{"formula": "Ti2NbGe6", "case": "(001) slab, ~14 Å thick ({0001} of the parent hexagonal lattice), outermost Ti replaced by Zr", "xc": "HISS", "work function [eV]": 3.54}
{"formula": "SiS2", "sg": "C2/c", "xc": "r2SCAN+D3(BJ)", "volume [Å³/atom]": 24.1, "experiment": "SiS2 (I-42d): volume = 21.34 Å³/atom (diffraction)"}
{"formula": "monoclinic HfAu5", "sg": "No. 12", "case": "neutral Au-site vacancy (V_Au) (site 3 of 3), 36 atoms per supercell", "xc": "BEEF-vdW", "density of states within about 0.4 eV of the Fermi level [states/eV per atom]": 0.449}
{"formula": "orthorhombic CoCuC8N12", "sg": "No. 65", "xc": "r2SCAN+rVV10", "remark": "not the ground state", "mean distance from Co to its 4 nearest neighbours [Å]": 1.895}
{"formula": "rhombohedral In3Se2", "sg": "No. 166", "xc": "PBEsol", "volume [Å³/atom]": 25.9}
{"formula": "orthorhombic CrIn2Se4", "sg": "No. 74", "case": "neutral In-on-Se antisite (In_Se) (next to 2 Cr and 2 In), 28 atoms per supercell", "xc": "r2SCAN+rVV10", "density of states within about 0.4 eV of the Fermi level [states/eV per atom]": 0.270, "spin polarisation near the Fermi level [%]": 23.80, "net spin moment of the cell [μB]": 14.65, "largest spin moment on one atom [μB]": 3.520}
{"formula": "orthorhombic Sr2PtZn", "sg": "No. 38", "case": "(010) face, t_film = 4.4 Å", "xc": "PBEsol", "surface energy [J/m2]": 0.57}
{"formula": "KAuTe2", "sg": "P4/mbm", "case": "(100) surface, 12.1 Å film", "xc": "HSE06", "calculated band gap [eV]": 1.42}
{"formula": "Zr3S2Se4", "case": "neutral Se-site vacancy (V_Se) (site 2 of 2) in a sheet, 27-atom simulation cell, with respect to the elemental phases", "xc": "r2SCAN+rVV10", "remark": "doubtful", "defect formation energy [eV]": 3.23}
{"formula": "Au4InGa2", "case": "(10-11) slab, ~11 Å thick, indexed on the ordered crystal's axes", "xc": "PBEsol", "lattice constant a [Å]": 4.238, "lattice constant b [Å]": 18.16, "mean distance to the nearest neighbour [Å]": 2.590, "height between the outermost atoms [Å]": 9.196}
{"formula": "TaSnPtS6", "sg": "P1", "case": "V substituting for Ta, 1 in 4", "xc": "SOGGA", "spin polarisation near the Fermi level [%]": 8.58, "net spin moment of the cell [μB]": 2.664, "largest spin moment on one atom [μB]": 1.923}
{"formula": "monoclinic Ba3Au2In7", "sg": "No. 12", "case": "neutral B in an interstitial position (B_i), 36-atom simulation cell, with respect to the elemental phases", "xc": "PBEsol", "defect formation energy [eV]": 2.24}
{"formula": "tetragonal ZrPdHg2", "sg": "No. 123", "xc": "r²SCAN", "lattice constant a [Å]": 2.932, "lattice constant c [Å]": 4.618, "density [g/cm³]": 12.52, "mean distance to the nearest neighbour [Å]": 2.932, "mean distance from Zr to its 12 nearest neighbours [Å]": 3.046, "mean distance from Pd to its 12 nearest neighbours [Å]": 3.046}
{"formula": "Ba5Pd2Au", "sg": "Fmmm", "case": "neutral Au vacancy, 32-atom cell", "xc": "PBEsol", "remark": "doubtful: it relaxed to a cell whose proportions differ from the given one's by over 8%", "density of states within about 0.4 eV of the Fermi level [states/eV per atom]": 0.749}
{"formula": "monoclinic Rb2CaBr4", "sg": "No. 12", "case": "(010) face, t_film = 10.8 Å", "xc": "LDA", "remark": "doubtful: it includes the strain energy of another functional's geometry", "surface energy [J/m2]": 0.31}
{"formula": "monoclinic Ge3Sn3Pb2", "sg": "No. 5", "xc": "PBEsol", "remark": "doubtful: the cell and its end members may not have kept one structure", "energy of mixing from Ge3Sn5 and Ge3Pb5 in the Fmm2 structure [meV/atom]": 9.838}